## Ga₁₀FeY₃ (Pmmm)
DFT-PBE results
lattice constant a: 4.124 Å
lattice constant b: 4.214 Å
lattice constant c: 15.58 Å

## ordered Ga₂.₅Al₀.₅N₂P (Cm), (001)-plane biaxial strain: -1%
DFT-PBE results
lattice constant a: 12.61 Å
lattice constant b: 3.388 Å
lattice constant c: 8.226 Å
density: 4.852 g/cm³
mean distance to the nearest neighbour: 2.025 Å
shortest distance from Ga to its first shell of neighbours: 1.949 Å

## ordered W₀.₅Mo₀.₅S₁.₅Se₀.₅ (P3m1), (0001)-plane biaxial strain: +1.6%
PBE+D3(BJ) results
lattice constant a: 3.233 Å
lattice constant c: 12.19 Å
density: 6.847 g/cm³
mean distance to the nearest neighbour: 2.437 Å
shortest distance from Se to its first shell of neighbours: 2.535 Å
longest distance from Se to its first shell of neighbours: 2.535 Å

## MnCuSb (I-4m2), (110)-plane biaxial strain: +2.25%
DFT-PBEsol results
lattice constant a: 4.233 Å
lattice constant c: 6.072 Å
density: 7.341 g/cm³
mean distance to the nearest neighbour: 2.605 Å
shortest distance from Cu to its first shell of neighbours: 2.605 Å
longest distance from Cu to its first shell of neighbours: 2.605 Å

## rock-salt potassium fluoride
DFT-PBE results
lattice constant a: 5.421 Å
density: 2.422 g/cm³
mean distance to the nearest neighbour: 2.711 Å
shortest distance from K to its first shell of neighbours: 2.711 Å
longest distance from K to its first shell of neighbours: 2.711 Å
expt.: a = 5.34 Å (298 K, x-ray diffraction), density = 2.48 g/cm³ (NaCl type, 293 K)

## In₄NP₃ (R3m), under uniaxial strain of -3% in the [1-100] direction
DFT-PBE results
lattice constant a: 3.984 Å
lattice constant c: 40.12 Å
density: 5.009 g/cm³
mean distance to the nearest neighbour: 2.412 Å
shortest distance from P to its first shell of neighbours: 2.512 Å
longest distance from P to its first shell of neighbours: 2.580 Å

## ordered In₀.₂Ga₀.₈As (R3m), under uniaxial strain of +0.8% in the [1-100] direction
DFT-PBE results
lattice constant a: 4.150 Å
lattice constant c: 50.59 Å
density: 5.099 g/cm³
mean distance to the nearest neighbour: 2.504 Å
shortest distance from Ga to its first shell of neighbours: 2.480 Å
longest distance from Ga to its first shell of neighbours: 2.527 Å

## Al₂WB₂ (Imm2)
DFT-PBEsol results
lattice constant a: 3.184 Å
lattice constant b: 7.114 Å
lattice constant c: 5.482 Å
density: 6.940 g/cm³
mean distance to the nearest neighbour: 2.032 Å

## silver indium telluride (R3m), (11-20)-plane biaxial strain: +0.8%
DFT-PBE results
lattice constant a: 4.688 Å
lattice constant c: 22.65 Å
density: 5.568 g/cm³
mean distance to the nearest neighbour: 2.811 Å
shortest distance from In to its first shell of neighbours: 2.772 Å
longest distance from In to its first shell of neighbours: 2.973 Å
expt.: unstrained AgInTe2 (chalcopyrite, I-42d): density = 6.12 g/cm³ (X-ray)

## 2H delafossite silver aluminate
DFT-PBEsol results
lattice constant a: 2.882 Å
lattice constant c: 12.18 Å
density: 6.324 g/cm³
mean distance to the nearest neighbour: 1.962 Å
shortest distance from Ag to its first shell of neighbours: 2.088 Å
longest distance from Ag to its first shell of neighbours: 2.088 Å
expt.: a = 2.896, c = 12.219 Å (2H, single crystal, X-ray diffraction)

## GaZnS₂Cl (P2/m), at a pressure of 4.5 GPa
DFT-PBE results
lattice constant a: 3.858 Å
lattice constant b: 3.462 Å
lattice constant c: 7.348 Å
density: 4.044 g/cm³
mean distance to the nearest neighbour: 2.371 Å
shortest distance from Cl to its first shell of neighbours: 2.592 Å

## Re (P63/mmc)
DFT-PBE results
lattice constant a: 2.775 Å
lattice constant c: 8.952 Å
density: 20.71 g/cm³
mean distance to the nearest neighbour: 2.752 Å
shortest distance from Re to its first shell of neighbours: 2.752 Å
longest distance from Re to its first shell of neighbours: 2.775 Å
expt.: Re (hcp, P63/mmc): density = 21.1 g/cm³

## ordered MnS₀.₅Se₀.₅ (P3m1)
DFT-PBEsol results
remark: not the ground state
lattice constant a: 4.023 Å
lattice constant c: 6.537 Å
density: 4.003 g/cm³
mean distance to the nearest neighbour: 2.426 Å
shortest distance from Mn to its first shell of neighbours: 2.392 Å
longest distance from Mn to its first shell of neighbours: 2.541 Å

## Zn₆B₂C₃O₃ (Pmm2), at a pressure of 12 GPa
DFT-PBE results
lattice constant a: 2.979 Å
lattice constant b: 6.358 Å
lattice constant c: 7.537 Å
density: 5.792 g/cm³
mean distance to the nearest neighbour: 1.739 Å
shortest distance from C to its first shell of neighbours: 1.419 Å

## CuZn2InSe4 (I-42m), at 0.5 GPa
DFT-PBE results
lattice constant a: 5.785 Å
lattice constant c: 11.60 Å
density: 5.349 g/cm³
mean distance to the nearest neighbour: 2.468 Å

## ordered Cd₀.₂Zn₀.₈S₀.₈Te₀.₂ (R3m), (0001)-plane biaxial strain: -2%
DFT-PBE results
lattice constant a: 3.939 Å
lattice constant c: 50.20 Å
density: 4.652 g/cm³
mean distance to the nearest neighbour: 2.394 Å
shortest distance from Zn to its first shell of neighbours: 2.332 Å
longest distance from Zn to its first shell of neighbours: 2.654 Å

## Bi₄AsO₄I (C2/m), under uniaxial strain of +0.75% in the [001] direction
DFT (r2SCAN) results
lattice constant a: 13.01 Å
lattice constant b: 3.909 Å
lattice constant c: 8.316 Å
density: 8.944 g/cm³
mean distance to the nearest neighbour: 2.421 Å
shortest distance from Bi to its first shell of neighbours: 2.194 Å

## Ni₃CoSi₈ (Cmmm), under uniaxial strain of -3% in the [001] direction
DFT-PBE results
lattice constant a: 7.645 Å
lattice constant b: 11.02 Å
lattice constant c: 3.717 Å
density: 4.876 g/cm³
mean distance to the nearest neighbour: 2.319 Å
shortest distance from Si to its first shell of neighbours: 2.304 Å

## GaB₄P₅ (Cm)
DFT-PBE results
lattice constant a: 11.08 Å
lattice constant b: 3.324 Å
lattice constant c: 8.223 Å
density: 3.355 g/cm³
mean distance to the nearest neighbour: 2.009 Å
β of the conventional cell: 118.9 °

## NiCo₂Fe₃ (P4/mmm), (001)-plane biaxial strain: -1.2%
DFT-PBEsol results
lattice constant a: 2.815 Å
lattice constant c: 8.366 Å
density: 8.621 g/cm³
mean distance to the nearest neighbour: 2.425 Å
shortest distance from Co to its first shell of neighbours: 2.421 Å
longest distance from Co to its first shell of neighbours: 2.815 Å

## ordered Hf₁.₅Zr₁.₅N₂ (C2/m), under uniaxial strain of -1.5% in the [001] direction
DFT-PBE results
lattice constant a: 15.84 Å
lattice constant b: 3.258 Å
lattice constant c: 5.537 Å
density: 10.14 g/cm³
mean distance to the nearest neighbour: 2.267 Å
shortest distance from Zr to its first shell of neighbours: 2.266 Å

## Co₂FeC (Pnma)
DFT-PBE results
lattice constant a: 4.923 Å
lattice constant b: 6.799 Å
lattice constant c: 4.438 Å

## AlHf₄N₃ (P6₃/mmc), (0001)-plane biaxial strain: +1%
DFT-PBEsol results
lattice constant a: 3.197 Å
lattice constant c: 24.41 Å
density: 12.04 g/cm³
mean distance to the nearest neighbour: 2.320 Å
shortest distance from Hf to its first shell of neighbours: 2.222 Å
longest distance from Hf to its first shell of neighbours: 2.275 Å

## Zn₂MgO₃ (Imm2), at a pressure of 5 GPa
DFT (r2SCAN) results
lattice constant a: 3.202 Å
lattice constant b: 9.567 Å
lattice constant c: 4.487 Å
density: 4.907 g/cm³
mean distance to the nearest neighbour: 1.944 Å
shortest distance from O to its first shell of neighbours: 1.935 Å

## Ni₄Pr₃Ge₄ (Immm)
DFT-PBE results
lattice constant a: 4.157 Å
lattice constant b: 4.191 Å
lattice constant c: 23.99 Å

## RbPbI2Br (P4/mmm), at 2 GPa
DFT-PBE results
lattice constant a: 6.193 Å
lattice constant c: 5.777 Å
density: 4.695 g/cm³
mean distance to the nearest neighbour: 3.241 Å
shortest distance from I to its first shell of neighbours: 3.096 Å
longest distance from I to its first shell of neighbours: 3.096 Å

## K2YV5O15 (Cmmm)
PBE+U results
lattice constant a: 9.880 Å
lattice constant b: 14.69 Å
lattice constant c: 3.777 Å

## rhenium ditelluride (R3m)
rev-vdW-DF2 results
lattice constant a: 3.699 Å
lattice constant c: 19.75 Å
density: 9.399 g/cm³
mean distance to the nearest neighbour: 2.702 Å
shortest distance from Re to another atom: 2.702 Å
expt.: ReTe2 (orthorhombic, Pbca): density = 9.712 g/cm³ (calculated from lattice constants)

## ScIn₃O₆ (R3)
DFT-PBEsol results
lattice constant a: 5.448 Å
lattice constant c: 14.46 Å
density: 6.506 g/cm³
mean distance to the nearest neighbour: 2.098 Å

## Sr2SeSO2 (Cc)
DFT-PBEsol results
lattice constant a: 15.08 Å
lattice constant b: 8.259 Å
lattice constant c: 9.792 Å
density: 4.213 g/cm³
mean distance to the nearest neighbour: 2.016 Å
β of the conventional cell: 124.6 °

## ordered Si₀.₅Ge₀.₅ (Cm)
DFT-PBE results
lattice constant a: 13.15 Å
lattice constant b: 3.971 Å
lattice constant c: 5.607 Å
density: 3.785 g/cm³
mean distance to the nearest neighbour: 2.403 Å
β of the conventional cell: 115.2 °

## AgP₂VSe₆ (C2)
PBE+D3(BJ) results
lattice constant a: 6.297 Å
lattice constant b: 10.98 Å
lattice constant c: 6.807 Å
density: 5.132 g/cm³
mean distance to the nearest neighbour: 2.311 Å
β of the conventional cell: 107.2 °
expt.: a = 6.34, b = 11.02, c = 6.982 Å (on the paper's own axes)